DFT results

[GGA-PBEsol] InPd (Pm-3m, no. 221), at 2.5 GPa: lattice parameter a = 3.230 angstrom, crystallographic density Dx = 10.90 g cm⁻³, average distance from each atom to its closest neighbor = 2.797 angstrom, min. In–1NN distance = 2.797 angstrom, d_max from In to its first coordination shell = 2.797 angstrom, volume strain εV = -1.723 %; vs observed: InPd (B2, Pm-3m) at ambient pressure: a = 3.25 Å
[GGA-PBE] hcp indium (P63/mmc, no. 194): E − E_bcc = -7.72 meV atom⁻¹
[GGA-PBE] Cu2GaAl2 (P3m1): electronic density of states near the Fermi level (within about 0.2 eV) = 0.312 states/eV per atom
[GGA-PBEsol] ordered Ge0.125Si0.875 (Amm2, no. 38), at 1.5 GPa: lattice parameter a = 3.843 angstrom, lattice parameter b = 7.683 angstrom, lattice parameter c = 10.85 angstrom, crystallographic density Dx = 2.790 g cm⁻³, average distance from each atom to its closest neighbor = 2.344 angstrom, min. Si–1NN distance = 2.336 angstrom
[GGA-PBE] SnGe2S3 (C2/m, no. 12): mean bond length between the S site and its 6 nearest neighbours = 2.800 angstrom
[vdW-DF-C09] As2Pd (I4/mmm, no. 139): average volume per atom = 17.8 A^3/atom; vs observed: As2Pd (Pa-3): volume 17.87 Å³/atom (diffraction)
[SevenNet-0+D3(BJ) (machine-learned potential)] ordered Ga0.5Al0.5N (Pmn21, no. 31), (001) in-plane biaxial strain of +1.6%: average volume per atom = 11.2 A^3/atom
[r²SCAN] ZrSiGe2 (P-4m2, no. 115): crystallographic density Dx = 4.384 g cm⁻³, average distance from each atom to its closest neighbor = 2.485 angstrom, lattice parameter a = 4.002 angstrom, lattice parameter c = 6.256 angstrom, mean bond length between the Zr site and its 4 nearest neighbours = 2.664 angstrom